Calculated properties

## MgS (P4₂/mnm, No. 136)
DFT-HSE06 results
volume: 23.6 Å³/atom
measured: MgS (Fm-3m): volume = 17.61 Å³/atom (diffraction)

## CoNi₃Ag₂Al₆ (I4mm, No. 107)
HISS results
volume: 13.1 Å³/atom

## TlAuI6 (C2/m)
DFT-HSE06 results
volume: 47.6 Å³/atom

## Ba2AlGa3O8 (P3)
SOGGA11 results
remark: doubtful: this method may have relaxed the cell to another structure than the given one
volume: 17.5 Å³/atom

## LaPd₄Ge₂ (P4₂/mnm, No. 136)
PET-OMat-S (machine-learned potential) results
volume: 18.1 Å³/atom

## MnZn₄Ga₈ (Immm, No. 71)
DFT-PBEsol results
volume: 15.5 Å³/atom

## Sc₄InSeS₂ (P2/m, No. 10)
DFT-PBEsol results
volume: 19.3 Å³/atom

## CaPt3Al2 (P6/mmm)
SevenNet-0 (machine-learned potential) results
volume: 18.1 Å³/atom

## CsNaTe (P4/nmm)
DFT-HSE06 results
volume: 40.7 Å³/atom

## Bi2Sb4SeTe8 (C2/m)
rVV10 results
volume: 34.2 Å³/atom

## ordered Si₀.₅Ge₀.₅ (Fmmm, No. 69)
DFT-r2SCAN results
volume: 22.6 Å³/atom

## palmierite-type K₂PbMo₂O₈
PET-MAD-S 1.6 (machine-learned potential) results
volume: 16.6 Å³/atom

## Ti₃TaN (Pm3̄m, No. 221)
r2SCAN+SOC results
volume: 14.4 Å³/atom

## Hf3Zr5O4 (Imm2)
DFT-HSE06 results
volume: 15.7 Å³/atom

## SnS (P2₁2₁2₁, No. 19)
DFT-HSE06 results
volume: 26.5 Å³/atom
measured: SnS (Pnma): volume = 24.19 Å³/atom (diffraction)

## Ti₄CO₃ (Pm3̄m, No. 221)
MACE-MPA-0 (machine-learned potential) results
volume: 9.8 Å³/atom

## Ru₃Ge (P6₃/mmc, No. 194)
DFT-PBEsol results
volume: 13.6 Å³/atom

## Y2CuS2Te2O14 (P-1)
DFT-PBEsol results
volume: 13.0 Å³/atom
measured: volume = 13.27 Å³/atom (298 K, diffraction)

## Ni₂HfGe₂ (P4/nmm, No. 129)
DFT-r2SCAN results
volume: 14.4 Å³/atom

## ordered PbSe₀.₂₅S₀.₇₅ (Cmmm, No. 65)
DFT-r2SCAN results
volume: 27.4 Å³/atom

## Ca₂MgRh₂ (C2/m, No. 12)
DFT-PBEsol results
volume: 20.8 Å³/atom

## InGaCrAlO₆ (R3, No. 146)
DFT-r2SCAN results
volume: 10.0 Å³/atom

## Ir2Rh3Ni2 (P-1)
PET-OMat-S (machine-learned potential) results
volume: 13.3 Å³/atom

## LaPd2Zn2 (Fmmm)
MACE-MPA-0 (machine-learned potential) results
volume: 19.9 Å³/atom